MgHg2S3 in Cc
functional: MS2
remark: doubtful: it includes the strain energy of another functional's geometry
energy of formation: -0.6 eV per atom

C10H10Br4N2Pt in No. 12
functional: rVV10
energy of formation: -0.2 eV per atom

PdAgCu3 in No. 15
functional: GGA-PBEsol
density of states within about 0.2 eV of the Fermi level: 0.308 states/eV per atom

Ba4Pd in No. 221, cell parameters taken from Ba4Ni
functional: r2SCAN meta-GGA
mean distance to the nearest neighbour: 3.428 Å
mean distance from the Pd site to its 6 nearest neighbours: 3.166 Å

Ce2FeO4 in No. 139
functional: r2SCAN meta-GGA
remark: doubtful
volume: 13 Å³ per atom

KMg4PAs2 in No. 123, pressure: 3 GPa
functional: GGA-PBEsol
remark: doubtful
mean electron mass: 0.29 electron masses

carbon disulfide in No. 136
functional: rVV10
remark: without LO-TO splitting
top optical phonon: 1477 cm⁻¹
observed: CS2 (Cmce): highest zone-centre phonon = 1530 cm⁻¹ (ATR infrared)

CuInSbSe4 in No. 74
functional: HSE06 hybrid DFT
calculated band gap: 0.0 eV

Y2Ag2ZrSnS8 in No. 12
functional: r2SCAN meta-GGA
volume: 24 Å³ per atom

Ag4In in No. 166
functional: BEEF-vdW
density of states within about 0.2 eV of the Fermi level: 0.300 states/eV per atom

MgPb4S3Se2 in R3m
functional: HSE06 hybrid DFT
calculated smallest direct gap: 1.629 eV
hole mass (harmonic mean over directions): 0.884 m_e

Rb3NbTe4 in No. 217
functional: GGA-PBEsol
volume: 41 Å³ per atom

Na2AlBSe4 in No. 82
functional: HSE06 hybrid DFT
calculated band gap: 3.7 eV

C4H8N2O4 in C2/m
functional: HSE06+D3
calculated band gap: 4.4 eV

V2Re7 in No. 164
functional: PET-OMAD-S (machine-learned potential)
volume: 14 Å³ per atom

NiRu7 in P-6m2
functional: GGA-PBEsol
density of states within about 0.2 eV of the Fermi level: 1.102 states/eV per atom

CsZn4Sb2As in No. 123
functional: HSE06 hybrid DFT
calculated band gap: 0.0 eV

NbRu5C4 in No. 123
functional: r2SCAN+SOC
remark: doubtful
density of states within about 0.2 eV of the Fermi level: 0.584 states/eV per atom

CaGe2O5 in No. 2
functional: HSE06 hybrid DFT
onset of strong absorption (10 per μm): 5.969 eV
reflectance at 589 nm: 8.487 %
refractive index at 589 nm: 1.822
extinction coefficient at 589 nm: 0.000
refractive index at 193 nm: 2.126
extinction coefficient at 193 nm: 0.219

Ta2MoPd9 in No. 123, (001) plane strained biaxially by +2.4%
functional: MACE-MPA-0 (machine-learned potential)
volume: 16 Å³ per atom

MgSnP2O8 in No. 12, +1% (010) biaxial strain, out-of-plane dimension fixed
functional: GGA-PBEsol
remark: doubtful
hole mass (harmonic mean over directions): 1.997 m_e

Ta2Mo3 in No. 139
functional: EAM (force field)
elastic constant C44: 101.3 GPa
Poisson's ratio (Hill average): 0.318
longitudinal speed of sound in a polycrystal: 5.206 km/s
transverse speed of sound in a polycrystal: 2.692 km/s
elastic Debye temperature: 352.7 K

CaZn in No. 221
functional: SevenNet-l3i5 (machine-learned potential)
energy of formation: -0.2 eV per atom

Mg4ZnCdO6 in No. 5, +1% [010] uniaxial strain
functional: HSE12
calculated band gap: 4.1 eV